First-principles data

At the r²SCAN level, TiGaCuSe3 (Cmcm, No. 63) shows a mean atomic volume of 20.4 Å³/atom.
According to r²SCAN, Cu2PdNi (P4/mmm, No. 123) has a mean atomic volume of 12.1 Å³/atom.
According to r2SCAN+rVV10, C6H12CaO12Zn (C2/c, No. 15) has a mean atomic volume of 8.9 Å³/atom. Measurements on it find a volume of 9.42 Å³/atom (292 K, diffraction).
According to r²SCAN, In8Au3Sr3 (Immm, No. 71) has a mean atomic volume of 26.2 Å³/atom.
At the r²SCAN level, AuCoPa (Cmcm, No. 63) shows a mean atomic volume of 18.2 Å³/atom.
According to r²SCAN, ZnFeHf2 (P4/mmm, No. 123) has a mean atomic volume of 16.9 Å³/atom.
According to r2SCAN+rVV10, HgAgTlTe2 (C2/m, No. 12) has a mean atomic volume of 30.7 Å³/atom.
At the r²SCAN level, GaZnMgSc (F-43m, No. 216) shows a mean atomic volume of 17.8 Å³/atom.
According to r²SCAN, Cu3Ba2O2Se2 (I4/mmm, No. 139) has a mean atomic volume of 18.4 Å³/atom.
At the r²SCAN level, FeNiSb4 (P2/m) shows a mean atomic volume of 20.8 Å³/atom.
At the r²SCAN level, Al2PdV (P4/mmm, No. 123) shows a mean atomic volume of 14.5 Å³/atom.
At the r²SCAN level, AlLaF6 (Fm-3m, No. 225) shows a mean atomic volume of 17.7 Å³/atom.
At the r2SCAN+U level, AuFeO4 (I4_1md, No. 109) shows a mean atomic volume of 10.9 Å³/atom.
According to r2SCAN+U, TaVF6 (R-3m) has a mean atomic volume of 16.4 Å³/atom.
At the r²SCAN level, ScLuO2 (R-3m, No. 166) shows a mean atomic volume of 15.9 Å³/atom.
According to r²SCAN, In4AuZr5 (P4/mmm, No. 123) has a mean atomic volume of 21.4 Å³/atom.
At the r²SCAN level, Ni2GeSe3 (Imm2, No. 44) shows a mean atomic volume of 20.4 Å³/atom.
According to r²SCAN, SnRhHf (F-43m, No. 216) has a mean atomic volume of 20.9 Å³/atom.
At the r²SCAN level, Sc3PtCu2 (P-3m1) shows a mean atomic volume of 17.2 Å³/atom.
According to r²SCAN, Zr2HfScAs4 (P2/m, No. 10) has a mean atomic volume of 20.1 Å³/atom.
According to r²SCAN, Hf4CuS8 (F-43m, No. 216) has a mean atomic volume of 21.2 Å³/atom.
According to r2SCAN+rVV10, C30H38O6 (P-1) has a mean atomic volume of 8.6 Å³/atom.
At the r2SCAN+rVV10 level, BaAsSe3 (P2_1/c, No. 14) shows a mean atomic volume of 30.1 Å³/atom.
At the r2SCAN+rVV10 level, YHAt2 (P6_3/mmc, No. 194) shows a mean atomic volume of 28.3 Å³/atom.